First-principles data

B1 yttrium(III) nitride by LDA -> volume per atom 14 A^3/atom; vs expt.: volume 14.50 Å³/atom (diffraction)
Hf3N4 (C2/m), -2.25% biaxial strain in the (001) plane, other dimensions held by PBEsol -> lowest optical phonon frequency at Γ (imaginary shown as negative) 108.4 cm⁻¹
ZnIrLa (P-6m2, #187), under uniaxial strain of +1.6% in the [1-100] direction by r²SCAN+SOC -> volume per atom 22 A^3/atom
zinc-blende lithium fluoride (F-43m, #216) by rSCAN -> volume per atom 10 A^3/atom; vs expt.: LiF (Fm-3m): volume 8.17 Å³/atom (diffraction)
ZnBa2O2Br2 (C2/m, #12) by r2SCAN -> mean electronic dielectric constant ε_∞ 3.519, long-wavelength refractive index n_∞ averaged over polarisation directions 1.876
zinc carbodiimide (R-3m, #166) by PBEsol -> mean electronic dielectric constant ε_∞ 4.975, average lattice thermal conductivity at room temperature 5.018 W m-1 K-1, phonon thermal conductivity perpendicular to the c-axis at room temperature 4.189 W m-1 K-1, c-axis phonon thermal conductivity κ_ph at room temperature 6.674 W m-1 K-1, directionally averaged lattice thermal conductivity at room temperature without isotope scattering 5.051 W m-1 K-1, long-wavelength refractive index n_∞ averaged over polarisation directions 2.230
GaZn2LiO4 (I-42m, #121) by HSE06 (remark: without LO-TO splitting) -> highest Γ-point phonon frequency 659 cm⁻¹
InKCl3 (R3, #146) by GW (G0W0@HSE06) -> computed minimum direct band gap 4.918 eV